formula  symmetry  theory  result  expt.
Pb$_4$SnSe$_4$Te  Cm  WC  calculated maximum bandgap in the neighbourhood of the Fermi energy 0.202 eV; calculated energy of the lowest unoccupied state relative to the highest occupied state 0.202 eV  Pb4SnSe4Te (alloy, Fm-3m): band gap = 0.14 eV (300 K, handbook value)
eta-AuSn$_4$  Ccce  PBEsol  average volume per atom 25 Å³ per atom  AuSn4 (Aea2): volume = 24.84 Å³/atom (diffraction)